DFT results

compound  space group  method  remark  computed energy gap [eV]  experimental value
CdPb<sub>2</sub>GeTe<sub>4</sub>  R-3m, No. 166  HSE06  -  0.67  -
wurtzite GaSb  P63mc  HSE06  -  0.70  GaSb (P63mc): band gap 0.84 eV (nanostructure, monochromated valence EELS onset)
Bi<sub>2</sub>PbTl<sub>2</sub>  I4mm, No. 107  r2SCAN+rVV10  -  0.00  -
RuGd<sub>3</sub>O<sub>7</sub>  Cmc2<sub>1</sub>, No. 36  r²SCAN  -  0.93  -
WBeO<sub>4</sub>  P-43m, No. 215  r2SCAN+U  -  4.38  -
BiSbTe3  P21/m  HSE06  -  0.66  -
LaB<sub>6</sub>  Pm-3m, No. 221  r²SCAN  -  0.00  -
PrCu2Al3  P6/mmm  r²SCAN  4f levels left out  0.00  -
V<sub>2</sub>Al<sub>4</sub>O<sub>11</sub>  P321, No. 150  HSE06  -  4.60  -
Hf<sub>3</sub>ScNi<sub>3</sub>TlTe<sub>8</sub>  Pm, No. 6  HSE06  -  0.69  -
NaInSn2Sb4  I-4  HSE06  -  0.33  -
Cs<sub>2</sub>Te<sub>2</sub>S  Pnma, No. 62  HSEsol  -  1.80  -
NbLiO<sub>2</sub>  R3m, No. 160  r²SCAN  -  1.88  -
Ti<sub>2</sub>PTe<sub>2</sub>  R-3m, No. 166  r2SCAN+rVV10  -  0.00  band gap 0 eV (rhombohedral tetradymite type, metallic, no gap)
Li2InAlSi2  I-42d  DD-r2SCANH with spin-orbit coupling  -  0.59  -
ordered K<sub>0.5</sub>Na<sub>0.5</sub>SbSe<sub>2</sub>  P2/c, No. 13  HSE06  -  1.40  -
NiNa<sub>2</sub>Si<sub>11</sub>  P4<sub>2</sub>/mmc, No. 131  HSE06  -  0.00  -
ordered W<sub>0.5</sub>Mo<sub>0.5</sub>TeS  Pmc2<sub>1</sub>, No. 26  HSE06  -  0.99  -
NH4H2PO4  P212121  r2SCAN+rVV10  -  5.86  NH4H2PO4 (I-42d): optical gap 6.8 eV (approximate one-photon absorption edge)
Sc<sub>2</sub>S<sub>3</sub>  P6<sub>3</sub>/m, No. 176  HSE06  -  2.02  Sc2S3 (Fddd): band gap 2.8 eV
InOBr  Pmmn, No. 59  HSE06+D3  -  3.41  -
IrRuSi  Pnma, No. 62  HSE06  -  0.00  -
C-type Lu<sub>2</sub>Si<sub>2</sub>O<sub>7</sub>  -  r²SCAN  -  5.31  optical gap 7.15 eV (10 K, exciton peak in synchrotron VUV luminescence excitation)
CoBO3  Pbca  HSE06  -  3.73  -
Sn<sub>2</sub>HfS<sub>4</sub>  Pnma, No. 62  r2SCANh  -  1.76  -
Li<sub>2</sub>GeS<sub>3</sub>  Cmc2<sub>1</sub>, No. 36  evGW0  -  4.55  -
stannite SnZnAg<sub>2</sub>S<sub>4</sub>  -  HSE06  -  1.34  -
Rh<sub>2</sub>NiY<sub>3</sub>  Pnma, No. 62  r²SCAN  -  0.00  -
HgAsP  Pna2<sub>1</sub>, No. 33  r2SCANh  -  1.46  -
Re<sub>8</sub>BC  P-6m2, No. 187  r²SCAN  -  0.00  -
ScCuBaTeSe<sub>2</sub>  Cmcm, No. 63  HSE06  -  1.07  -
NaVO3  Cc  DD-RSH-CAM  -  4.16  NaVO3 (C2/c): band gap 3.1 eV (powder, 295 K, diffuse reflectance)